When Mg31NbC48 in Cm is calculated with r2SCAN, the bulk modulus K is 118 GPa.
We ran r2SCAN on the (311) surface of LuScRu2 in Fm-3m and found that its specific surface energy is 1.85 J/m².
We ran r²SCAN+U+rVV10 on tetragonal Ta₂VO₆ in #136 and found that its mean atomic volume is 11.5 Å³/atom. Experimentally, it has a volume of 11.05 Å³/atom (diffraction).
We ran r2SCAN on the (100) monoclinic Hf₄Co₂In₃Ga₂ surface in #10 and found that its r2SCAN energy change on adsorption of N₂ without dissociation is -0.49 eV.
When a neutral Cd vacancy in AgCd2GaSe2S2 in Cm (Cd-rich) is calculated with r²SCAN+rVV10, the E_f is 2.45 eV.
When monoclinic Zr₂Ta₃Ga₂Ge₂ in #14 is calculated with r2SCAN, the formation energy is -0.64 eV/atom.
When v(Se)⁰ in orthorhombic Ag₂CdSiTe₂Se₂ in #42 is calculated with r²SCAN+rVV10, the change in net magnetic moment per vacancy is 0.00 μB.
When hexagonal Zr₃AsTe₃ in #176 is calculated with PBEsol, the bulk modulus K is 53 GPa.
When LiMg2Ga in Fm-3m is calculated with r2SCAN, the mean atomic volume is 18.1 Å³/atom. Experiment gives it a volume of 17.72 Å³/atom (diffraction).
We ran r2SCAN on tetragonal AgInTe₂ in #122 (elements: metals) and found that its energy cost of the most favourable interchange of two atoms of different species is 0.83 eV.
We ran r²SCAN+rVV10 on the (011) orthorhombic Pb₂₄O₂₃S surface in #38 and found that its specific surface energy is 0.42 J/m².
When monoclinic Zr₂Mn₃Ni₄ in #12 is calculated with r2SCAN, the mean atomic volume is 13.9 Å³/atom.
When orthorhombic Nd₂Co₂Al in #71 is calculated with r2SCAN (remark: 4f moments left out), the largest local moment is 1.51 μB, the saturation magnetization is 0.27 T, the spin polarization ratio at the Fermi energy (absolute value) is 9 % and the ferromagnetic stabilization energy relative to the lowest competing magnetic order is 5 meV per magnetic atom.
We ran r2SCAN on the (0001) surface of Cu4SnP10 in R3m and found that its specific surface energy is 0.73 J/m².
When the (20-21) surface of CaMg2P2 in P-3m1 is calculated with r2SCAN, the specific surface energy is 0.89 J/m².
We ran r2SCAN on orthorhombic Sr₂Pt₅Cu₅ in #47 and found that its theoretical density is 11.94 g/cm3, its energy above the convex hull of competing phases is -4 meV per atom, its atomization energy per atom is 4.82 eV/atom and its density of states at the Fermi level is 0.34 per eV per atom.
We ran a hydrogen-like model (on r²SCAN's band mass) on Br(S) in tetragonal Cd₃BeS₄ in #121 (remark: a hydrogen-like estimate) and found that its EC − ED for the Br donor is 0.04 eV and its deepest defect energy level (above the VBM or below the CBM, whichever is closer) is 0.04 eV.
When the (103) tetragonal LaNbN₂ surface in #129 is calculated with r2SCAN (remark: perhaps lowered by a distortion), the specific surface energy is 1.03 J/m².
We ran r2SCAN on orthorhombic V₄GaC₂ in #63 (remark: the magnetic order is undecided) and found that its largest local moment is 0.28 μB, its saturation magnetization is 0.00 T, its spin polarization ratio at the Fermi energy (absolute value) is 0.00 % and its ferromagnetic stabilization energy relative to the lowest competing magnetic order is -2 meV per magnetic atom.
When tetragonal NaYMg₃₀O₃₂ in #123 is calculated with r2SCAN, the theoretical density is 3.67 g/cm3, the energy above the convex hull of competing phases is 32 meV per atom and the atomization energy per atom is 5.25 eV/atom.
When hexagonal Sc₂CuAl₃ in #194 is calculated with r2SCAN, the bulk modulus K is 100 GPa.
We ran r2SCAN on Pd4AlSb in Pnma and found that its shear modulus μ is 36 GPa and its Young's modulus E is 99 GPa.
We ran r2SCAN on tetragonal Ti₄AlGe₇ in #119 and found that its mean atomic volume is 15.9 Å³/atom.
We ran r2SCAN on the (101) surface of Ba8Sr7CaBi8In8O48 in P1 and found that its specific surface energy is 1.16 J/m².
We ran HSE06 with spin-orbit coupling where it matters, over all directions on cubic AcGaO₃ in #221 and found that its electron band mass is 0.28 m_e.
When the (010) surface of In8SnSi7O28 in Cm is calculated with r2SCAN, the specific surface energy is 1.30 J/m².
When β-TeO2 in Pbca is calculated with HSE06, the calculated direct band gap is 3.34 eV. As measured, it has an optical gap of 3.7 eV (optical absorption).
We ran r²SCAN+U on triclinic Y₂₄Cu₇CoO₄₈ in #2 and found that its mean atomic volume is 12.9 Å³/atom.
When monoclinic Cu₂ScTe₃ in #12 is calculated with r2SCAN, the net spin moment is 0.00 μ_B/atom.
We ran HSE06 on orthorhombic Lu₂Se₂S in #70 and found that its calculated band gap is 2.05 eV.
When monoclinic AuGeSiP₃ in #8 is calculated with HSE06 (remark: without spin-orbit coupling), the calculated band gap is 0.00 eV.
We ran r2SCAN on cubic Sc₂Pd in #227 and found that its theoretical density is 5.41 g/cm3, its energy above the convex hull of competing phases is -50 meV per atom, its atomization energy per atom is 4.71 eV/atom and its density of states at the Fermi level is 0.73 per eV per atom.